{"formula": "Sb2STe2", "case": "sheet, +2.25% biaxial strain in its plane", "xc": "SevenNet-l3i5 (machine-learned potential)", "energy difference ΔE with respect to the unstrained lattice [meV per atom]": 5.725, "mean in-plane stress (σ_xx + σ_yy)/2 (negative in compression) [N/m]": 1.300}
{"formula": "AuCuO", "sg": "Cmme", "case": "at 6 GPa", "xc": "LDA", "mean atomic volume [Å³ per atom]": 13.6}
{"formula": "In3GaP4", "sg": "P-43m", "xc": "PBEsol", "calculated lowest direct bandgap [eV]": 0.521, "measured": "In0.75Ga0.25P (P63mc): band gap 1.6 eV (nanostructure, 10 K, photoluminescence assigned to band-to-band emission)"}
{"formula": "Ga2PBr", "sg": "P3m1", "case": "with the lattice vectors of Ga2PCl", "xc": "rev-vdW-DF2", "calculated VBM–CBM gap [eV]": 0.00}
{"formula": "CuPt-ordered In0.5Ga0.5Sb", "xc": "r2SCAN+D4", "remark": "doubtful: it includes the strain energy of another functional's geometry", "E − E(P-4m2 ordering) [meV per atom]": 6.792}
{"formula": "Ga4Al2As5Sb", "sg": "Pm", "xc": "PET-MAD-S 1.6 (machine-learned potential)", "mean atomic volume [Å³ per atom]": 23.9}
{"formula": "Na3Li2FeO4", "sg": "Pmn2_1", "xc": "PBE+U", "E_f [eV/atom]": -1.78}
{"formula": "cubic potassium hexabromotellurate", "sg": "Fm-3m", "xc": "HSE06@PBE", "calculated lowest direct bandgap [eV]": 2.885}